Cu2NiGe (Pmmn), (100) surface, no spin | DFT (r2SCAN) | surface energy σ: 1.4 J m-2
TiMnCo (Cmcm, no. 63) | DFT (r2SCAN) | largest atomic magnetic moment: 2.99 Bohr magnetons | magnetic polarization J: 0.92 T | unsigned degree of spin polarisation at E_F: 39 % | energy by which FM order is favored over the best competing order: 122 meV per magnetic atom
Ba3SrIn2Ta2O12 (Pn-3m, no. 224), ion: H, by: interstitial, directions: 3 | a search for hops corrected in HSE06 (with a learned potential, which alone relaxed some or all structures) | 3D migration barrier of interstitial H (HSE06): 0.55 eV
Ca6Mg23 (Fm-3m, no. 225), H_{i} center | DFT (PBEsol) | binding energy E_b of one inserted H atom: 0.56 eV | partial atomic volume of a single added H atom: -9.8 Å³ | change in total magnetic moment of the cell on adding one H atom: 0.00 Bohr magnetons
LiBaAgSnS4 (I-4), (001) surface | r2SCAN+rVV10 | surface energy σ: 0.6 J m-2
Mg2HfSn2Se8 (P2_12_12_1, no. 19), (011) slab | r2SCAN+rVV10 | surface energy σ: 0.5 J m-2
Zr2TiSi (P42/n), (120) surface | DFT (r2SCAN) | work function Φ: 3.7 eV
Ca3HgZn2Al10Te20 (P1) | hybrid DFT (HSE06) | calculated direct gap E_g^dir: 2.33 eV
CrTe2 (P3m1, no. 156) | r2SCAN+rVV10 | largest atomic magnetic moment: 3.15 Bohr magnetons | magnetic polarization J: 0.05 T | unsigned degree of spin polarisation at E_F: 1 % | energy by which FM order is favored over the best competing order: -12.7 meV per magnetic atom [measured: CrTe2 (P-3m1): saturation moment per atom 0.7 μB (magnetisation)]
Nb2NSe2 (P63mc), (0001) surface | r2SCAN+rVV10 | surface energy σ: 0.2 J m-2
Pd3B (C2/m), (001) surface, slab: large | BEEF-vdW, on RPBE's structures | BEEF-vdW hydrogen adsorption energy E_ads: -0.09 eV | BEEF-vdW sulfur adsorption energy E_ads: -1.14 eV | ΔE_H* − ΔE_S* from BEEF-vdW: 1.05 eV
CaFeTeO6 (P312, no. 149) | r2SCAN+U (remark: the magnetic order is undecided) | net magnetization: 0.4 Bohr magnetons per atom
Ba4Ce3O9(O2) (P-1, no. 2) | DFT (r2SCAN) | shear modulus G: 42 GPa | elastic modulus: 112 GPa
Ag3Nb4O12 (R-3, no. 148) | DFT (r2SCAN) | area fraction of the dominant facet family in the Wulff shape: 47 % | elongation of the Wulff shape: 1 | 5 nm particle formation energy: -2.076 eV per atom
Mg2HfTi2CN4 (R3m, no. 160) | DFT-LDA | crystal density: 6.49 g/cm^3 | energy above the convex hull of competing phases: 88 meV atom⁻¹ | D(E_F): 0.08 per eV per atom
Na14Hg (P4_2/mnm, no. 136) | DFT (r2SCAN) | crystal density: 1.65 g/cm^3 | energy above the convex hull of competing phases: 16 meV atom⁻¹ | crystal binding energy relative to isolated atoms: 1.06 eV per atom | D(E_F): 0.46 per eV per atom
MgCd3Te4 (Amm2, no. 38) | r2SCAN+rVV10 | net magnetization: 0.0 Bohr magnetons per atom
AgBi2Te4 (C2/m) | r2SCAN+rVV10 | ΔH_f: -0.2 eV per atom
gillespite (BaFeSi4O10) | r2SCAN+U | bulk modulus: 89 GPa [measured: bulk modulus 62 GPa (gillespite I (tetragonal), single crystal, isothermal, static compression)]
BaLa12Sn2TcO24 (R-3, no. 148) | DFT (r2SCAN) (remark: the magnetic order is undecided) | net magnetization: 0.0 Bohr magnetons per atom
BeGa2Al2O7 (P2_1, no. 4) | DFT (r2SCAN) | shear modulus G: 128 GPa | elastic modulus: 323 GPa
Ba20SrW6MoO42 (R-3) | a learned potential, harmonic, on a structure that the potential relaxed and DFT didn't | lowest zone-center optical phonon frequency (MLIP, imaginary shown as negative): -46 cm-1 | MLIP highest zone-center phonon frequency without the non-analytical correction: 803 cm-1 | MLIP-predicted frequency of the softest cell-doubling mode (negative for an unstable mode): -58 cm-1 | MLIP minimum phonon frequency ω_min (negative if imaginary, otherwise 0): -58 cm-1 | highest phonon frequency from a machine-learned interatomic potential: 804 cm-1
Zr2Au2N (P-3m1, no. 164) | DFT (r2SCAN) | bulk modulus: 150 GPa
La5Cu3GaSi4BrF (R3m, no. 160) | r2SCAN+rVV10 | shear modulus G: 34 GPa | elastic modulus: 90 GPa